Calculated properties

Calculations on trigonal PbLaSbO6 [P312] (at 5 GPa) with PBEsol yield a volume of 14 Å³/atom.
With PET-MAD-S 1.6+D3(BJ) (machine-learned potential), we obtain for trigonal Al2ScN3 [P3m1] (at 4 GPa) a volume of 11 Å³/atom.
With AM05, we obtain for monoclinic PbSrAg4O4 [C2] a volume of 18 Å³/atom.
Calculations on trigonal PbBaBO3Br [P3] with r2SCAN yield a volume of 23 Å³/atom.
With HSE06, we obtain for α-SnWO4 (+2.25% biaxial strain in the (100) plane) a volume of 14 Å³/atom. Measurements on unstrained SnWO4 (Pnna) find a volume of 13.65 Å³/atom (diffraction).
With r2SCAN, we obtain for CaNbO3 [I4/mcm] a volume of 12 Å³/atom.
With vdW-DF2, we obtain for chalcopyrite zinc silicon phosphide [I-42d] (-1% uniaxial strain along [110]) a volume of 20 Å³/atom.
Calculations on AlN [Fm-3m] (-0.5% biaxial strain in the (111) plane) with vdW-DF-C09 yield a volume of 8 Å³/atom. In experiments on unstrained AlN (P63mc), the volume is 10.43 Å³/atom (diffraction).
Calculations on InHCl [I4/mmm] (at 6 GPa) with PET-OMAD-S (machine-learned potential) yield a volume of 18 Å³/atom.
With PET-OMAD-S+D3(BJ) (machine-learned potential), we obtain for rhombohedral HgMgS2 [R-3m] (+0.5% biaxial strain in the (0001) plane) a volume of 23 Å³/atom.
With r2SCAN, we obtain for cubic NiRhW6 [Pm-3] a volume of 15 Å³/atom.
Calculations on orthorhombic ZnMg2O3 [Cmcm] with rigid-ion Morse (force field) yield a volume of 11 Å³/atom.
With r2SCAN, we obtain for Hf4GaC2Se [P-6m2] a volume of 16 Å³/atom.
With PBEsol+D3(BJ), we obtain for Mg2Hg3Se3Te2 [R3m] (+3% biaxial strain in the (0001) plane) a volume of 30 Å³/atom.
Calculations on A15 IrMo3 with r2SCAN-L yield a volume of 16 Å³/atom.
With rVV10, we obtain for TiMo3S2Se6 [P3m1] a volume of 21 Å³/atom.
Calculations on monoclinic Sn2CaSrTe4 [P2/m] with PBEsol yield a volume of 33 Å³/atom.
With LDA, we obtain for orthorhombic AlGa3P2As2 [Fmm2] a volume of 21 Å³/atom.
Calculations on Cu2SnS3 [Cc] (at 3 GPa) with PET-MAD-S 1.6 (machine-learned potential) yield a volume of 19 Å³/atom. Experiment gives Cu2SnS3 (Cc) at ambient pressure a volume of 20.06 Å³/atom (293 K, diffraction).
With rVV10, we obtain for monoclinic PtSnS2Se2 [P2/m] a volume of 23 Å³/atom.
Calculations on SbAlB2P4 [Pm] with LDA yield a volume of 16 Å³/atom.
With HSE06, we obtain for monoclinic CaSe2 [C2/c] a volume of 26 Å³/atom.
Calculations on cubic WBiBaNaO6 [F-43m] with HSE06 yield a volume of 15 Å³/atom.
Calculations on tetragonal Ir2Nb [I4/mmm] with r2SCAN yield a volume of 16 Å³/atom.
With HSE12, we obtain for orthorhombic AuPd5Ta4 [Cmmm] a volume of 16 Å³/atom.
Calculations on Al5P2AsBi2 [C2] with r2SCAN+SOC yield a volume of 25 Å³/atom.
With HISS, we obtain for Cu3Ir4Ge2 [P-3m1] a volume of 13 Å³/atom.
Calculations on orthorhombic Sn2GeSiO8 [Imm2] with r2SCAN yield a volume of 10 Å³/atom.
With SevenNet-0 (machine-learned potential), we obtain for Ba2HfTaO6 [Fm-3m] a volume of 15 Å³/atom.
With r2SCAN, we obtain for orthorhombic SnSrO2 [Pmmn] a volume of 21 Å³/atom.
Calculations on cubic PbSnBa2O6 [Fm-3m] with HSE06 yield a volume of 15 Å³/atom.
With BLYP, we obtain for trigonal Nb6CN2 [P-31m] a volume of 14 Å³/atom.